First-principles data

AM05 run on TiTa2 (I4/mmm) finished: density of states within about 0.2 eV of the Fermi level = 1.808 states/eV per atom, mean Fermi velocity = 3.428 10⁵ m/s
optB88-vdW run on Ti3Mo2 (R-3m), +2% biaxial strain in the (0001) plane finished: density of states within about 0.2 eV of the Fermi level = 1.334 states/eV per atom, energy relative to the unstrained cell = 10.42 meV/atom, mean in-plane stress, positive in tension = 5.226 GPa
SOGGA run on RhCd2Zn3 (P4/mmm) finished: volume = 15.7 Å³/atom
DFT-HSE06 run on ordered RbAuSe0.5Te0.25S0.25 (Imm2) finished: lattice constant a = 6.975 Å, lattice constant b = 14.52 Å, lattice constant c = 8.360 Å, density = 5.676 g/cm³, mean distance to the nearest neighbour = 2.780 Å
DFT-PBEsol run on Pb2SnSSe2 (P-3m1) finished: formation energy = -0.51 eV/atom
WC run on rock-salt indium monotelluride, -2.4% biaxial strain in the (111) plane finished: density of states within about 0.2 eV of the Fermi level = 0.468 states/eV per atom, mean Fermi velocity = 9.862 10⁵ m/s
DFT (LDA) run on wurtzite gallium(III) nitride finished: volume = 11.1 Å³/atom; vs lab value: volume = 11.52 Å³/atom (diffraction)
GFN1-xTB (tight binding) run on ordered AlP0.6As0.4 (Imm2) finished: lowest optical phonon at the zone centre (negative if imaginary) = 61.76 cm⁻¹
PBE0-1/3+SOC run on ordered MgSe0.5Te0.5 (I-42d), +2.4% biaxial strain in the (001) plane, other dimensions held finished: calculated band gap = 3.96 eV
DFT-r2SCAN run on GaAl3BAs5 (R3m) (remark: without LO-TO splitting) finished: highest zone-center phonon frequency = 641 cm-1
DFT-HSE06 run on ordered ZnSe0.5Te0.5 (P3m1), at 1 GPa finished: change in volume = -1.789 %
DFT-r2SCAN run on ordered MgPb2S1.5Se1.5 (Cm) finished: mean electron effective mass = 0.29 m_e
DFT-r2SCAN run on MgZnO2 (P4/nmm), at 8 GPa finished: calculated smallest direct gap = 4.111 eV; vs lab value: MgZnO2 (alloy, P63mc): band gap = 4.5 eV (film)
HISS run on SnO (stannous oxide) (Pca21) finished: calculated band gap = 2.55 eV; vs lab value: SnO (P4/nmm): band gap = 0.7 eV
HISS run on GdCo2IrPt2 (Imma) finished: calculated band gap = 0.00 eV
r2SCAN+D3(BJ) run on HfSnTe4 (P3m1) finished: density of states within about 0.2 eV of the Fermi level = 0.229 states/eV per atom
r2SCAN+D4+SOC run on RbMgH2F (P4/mmm), +1.5% uniaxial strain along [110] finished: calculated band gap = 3.36 eV
SevenNet-l3i5 (machine-learned potential) run on Cu2ZnGeTeSe3 (P1) finished: bulk modulus = 57 GPa
DFT-r2SCAN run on Sc4TiVPt6 (C2/m) finished: mean distance from the Pt site to its first shell of neighbours = 2.954 Å
DFT (LDA) run on SrPbSb2O4Cl2 (Amm2) (remark: without LO-TO splitting) finished: highest zone-center phonon frequency = 576 cm-1
r2SCAN+rVV10 run on PtNi (R-3m) finished: net magnetic moment = 0.56 μB/atom; vs lab value: Ni0.5Pt0.5 (alloy, Fm-3m): saturation moment per atom = 0.22 μB (average moment per atom)
HISS run on SrPtSn2Si (I4mm) (remark: without LO-TO splitting) finished: highest zone-center phonon frequency = 365 cm-1
PBEsol0 run on ZnO (zinc(II) oxide) (F-43m), +2.4% uniaxial strain along [001] finished: calculated band gap = 3.03 eV; vs lab value: unstrained ZnO (zinc blende, F-43m): band gap = 3.27 eV
DFT-PBEsol run on LaPdGaN (P4/nmm) finished: lowest optical phonon at the zone centre (negative if imaginary) = 87.63 cm⁻¹, resistivity from phonons at 300 K (in the basal plane) = 24.88 μΩ cm, resistivity from phonons at 300 K (along c) = 33.62 μΩ cm, electron-phonon coupling constant λ = 0.488, electrons' mean free path at 300 K = 7.099 nm